[PBE] PtPdSi (P3m1), +1.5% shear strain between [1-100] and [0001]: density of states within about 0.2 eV of the Fermi level = 0.284 states/eV per atom, energy relative to the unstrained cell = 0.893 meV/atom, shear stress = 1.234 GPa
[HSEsol] SrBiSbO6 (P312): computed band gap = 3.17 eV
[PBEsol] SnPtO2 (R-3m), at the lattice parameters of PtCoO2: density of states within about 0.2 eV of the Fermi level = 0.330 states/eV per atom, mean Fermi velocity = 5.165 10⁵ m/s, Drude plasma energy (mean over directions) = 5.493 eV, Drude plasma energy (in the basal plane) = 6.030 eV, Drude plasma energy (along c) = 4.220 eV, resistivity times mean free path, ρλ (mean over directions) = 10.77 10⁻¹⁶ Ω m²
[PBEsol] PbGeO2 (Cmc2_1): density = 8.129 g/cm³, mean distance to the nearest neighbour = 1.987 Å, lattice constant a = 4.785 Å, lattice constant b = 4.984 Å, mean distance from the Pb site to its 5 nearest neighbours = 2.509 Å
[PET-MAD-S 1.6 (machine-learned potential)] SnBi2Te4, sheet (remark: without LO-TO splitting): highest zone-center phonon frequency = 143 cm⁻¹
[GLLB-SC] ZnCd2S2Se (Imm2), -2.4% [010] uniaxial strain: computed smallest direct gap = 2.260 eV
[PET-MAD-S 1.6 (machine-learned potential)] BaCdF4 (R-3m): lowest optical phonon at the zone centre (negative if imaginary) = 50.65 cm⁻¹
[PBE] Sc3In2N5 (C2/m), +0.5% uniaxial strain along [001]: energy relative to the unstrained cell = 0.329 meV/atom, uniaxial stress, positive in tension = 1.646 GPa
[WC] Hg2SSe (P3m1), (0001) biaxial strain, ε = -3%: volume = 27.1 Å³ per atom
[PBE] CuBaF4 (Cmc2_1), (001) biaxial strain, ε = +3%: longest distance from Cu to its first shell of neighbours = 2.214 Å, strain normal to the (001) plane = -3.453 %
[vdW-DF-C09] CuCdO2 (P4mm), at the lattice parameters of CdSnO2 (remark: doubtful): density of states within about 0.2 eV of the Fermi level = 0.285 states/eV per atom
[PBEsol] MoO3 (Pm-3m): bulk modulus = 224 GPa
[LDA] KTaO3 (Pm-3m) (remark: doubtful: it includes the strain energy of another functional's geometry): formation energy = -3.16 eV per atom [observed: formation enthalpy -1408 kJ/mol, or -2.919 eV/atom (perovskite, powder, calorimetry)]
[PBE] h-BN-type magnesium monoxide, -2.4% biaxial (11-20) strain at constant perpendicular cell length: energy relative to the unstrained cell = 12.88 meV/atom, mean in-plane stress, positive in tension = -7.637 GPa
[PET-OMat-S+D3(BJ) (machine-learned potential)] ScGaO3 (R3c): volume = 10.8 Å³ per atom
[PBE] Sc2MgTl (Fm-3m): volume = 22.8 Å³ per atom